First-principles data

Calculations on a film, in (100) orientation, of Mn3Ga2Al2 (about 8 Å thick, orientation given in the ordered crystal's axes, with indium in place of the outermost aluminum) with HISS yield a calculated band gap of 0.0 eV.
With HSE06 hybrid DFT, we obtain for TaPd5Ag2 (Fmmm) a calculated band gap of 0.0 eV.
With DFT (PBEsol), we obtain for the (010) surface of SnZrS3 (Pnma) (7.4 Å film) a calculated band gap of 1.4 eV. In the lab, bulk SnZrS3 (Pnma) shows a band gap of 1.16 eV (powder, optical measurement).
Calculations on the (010) surface of Mg2LaPt (Cmcm) (10.3 Å film) with HSE06 hybrid DFT yield a calculated band gap of 0.0 eV.